compound, symmetry, system, measured, method, remark, result
cubic K2SiF6(110) surface, -, 8.6 Å thin film, -, DFT (r2SCAN), -, electron affinity χ 0.88 eV
Ag4BrCl3, Pm-3m, -, -, DFT (r2SCAN), -, static dielectric constant κ 12.0
ZnCdMg2O4, "P3m1, no. 156", "neutral oxygen vacancy (next to 3 Cd and 1 Mg), pure-element reservoirs, 32-atom supercell", -, WC, doubtful: it includes the strain energy of another functional's geometry, defect formation energy 2.38 eV
MoTaGe2Si2(100) surface, "C2/m, no. 12", 16.3 Å thin film, -, SevenNet-l3i5 (machine-learned potential), -, γ_surf 0.89 J m⁻²
SnNiAg2(100) surface, "P4/nmm, no. 129", 8.4 Å thin film, -, DFT-LDA, -, workfunction 4.74 eV
MgZnO2, Pmc21, -, -, DFT (PBE), -, bulk modulus K 122 GPa
ilmenite-type MgGeO3, "R-3, no. 148", -, "MgGeO3 (phase not stated): refractive index = 1.755 (at 589 nm, middle principal value)", DFT (PBE), -, one-third of the trace of the high-frequency dielectric tensor 3.644; long-wavelength index of refraction (isotropic average) 1.909; ne − no -0.098
B20 CoSi(001) surface, -, 8.8 Å thin film, -, DFT (PBE), doubtful: it includes the strain energy of another functional's geometry, γ_surf 1.87 J m⁻²
Bi2Sb2SeTe5, -, two-dimensional (2D) nanosheet, -, DFT (PBEsol), -, lattice parameter a 4.247 Å; unit cell dimension b 7.358 Å; geometric thickness (center to center of the outermost atoms) 7.421 Å
ZrHf4C2N3(010) surface, "Imm2, no. 44", 6.9 Å thin film, -, DFT (PBE), -, average nearest-neighbor distance ⟨dNN⟩ 2.232 Å; vertical distance between the film's topmost and bottommost nuclei 4.716 Å; minimum atomic pair distance r_min 2.167 Å
Si2CGe, Pmm2, "Ga substituting for Si (next to 2 Ge and 2 Si), 1 in 16", -, DFT (PBE), -, density of electronic states g(E) within roughly 0.4 eV on either side of the Fermi level 0.185 states/eV per atom
Sr2FeO3Cl, P4/nmm, -, -, HSEsol, not the ground state, magnetic moment 0.71 Bohr magnetons per atom
ZrHf2S2Se4, "Cm, no. 8", "two-dimensional (2D) nanosheet, 1L", -, PBE+D3(BJ), -, energy of cleavage 0.42 J m⁻²
orthorhombic NiSi(001) surface, "Pnma, no. 62", 5.5 Å thin film, -, PET-OMAD-S (machine-learned potential), -, γ_surf 1.94 J m⁻²
Pt2GeSi, "P21/m, no. 11", -, -, PET-OMAD-S (machine-learned potential), -, formation enthalpy -0.63 eV/atom
Ruddlesden-Popper Ba2PbO4, I4/mmm, "(001) surface, 13.3 Å film", -, DFT (PBEsol), -, γ_surf 0.59 J m⁻²
VMoCo3Ni, C2, -, -, PET-OMat-S (machine-learned potential), -, cell volume per atom 11.8 Å³/atom
Al3Ag2Ni(110) surface, "P4/mmm, no. 123", 4.2 Å thin film, -, DFT (PBE), -, workfunction 4.34 eV
SnNi2Sc2(100) surface, "P4/mbm, no. 127", 10.5 Å thin film, -, DFT-LDA, doubtful: it includes the strain energy of another functional's geometry, γ_surf 1.71 J m⁻²
HInO2(100) surface, "Pmn21, no. 31", 9.9 Å thin film, "HInO2 (Pmn21): optical gap = 3.7 eV (at an unstated temperature, by diffuse reflectance, on a powder)", HSE06@PBE, -, calculated lowest direct band-gap energy E_dir 3.345 eV
Sn2CuAuNi4, "R-3m, no. 166", "neutral antisite nickel on the tin sublattice, cell size N_atoms = 32", -, r2SCAN+rVV10, -, density of electronic states g(E) within roughly 0.4 eV on either side of the Fermi level 0.641 states/eV per atom
MoW(001) surface, "Imma, no. 74", 13.3 Å thin film, -, DFT (PBEsol), -, average nearest-neighbor distance ⟨dNN⟩ 2.669 Å; vertical distance between the film's topmost and bottommost nuclei 10.99 Å; minimum atomic pair distance r_min 2.626 Å
NiCaPI, "R3m, no. 160", "two-dimensional (2D) nanosheet, thickness of 3 layers", -, PBE+D3(BJ), -, average nearest-neighbor distance ⟨dNN⟩ 2.622 Å; geometric thickness (center to center of the outermost atoms) 18.84 Å; average interlayer distance d 7.329 Å
tetragonal WSi2, I4/mmm, "(100) surface, 8.1 Å film", "WSi2 (hexagonal, P6222): band gap = 0.4 eV (film, from temperature dependence of resistivity, resistivity versus temperature)", optB88-vdW, -, calculated band gap Eg 0.00 eV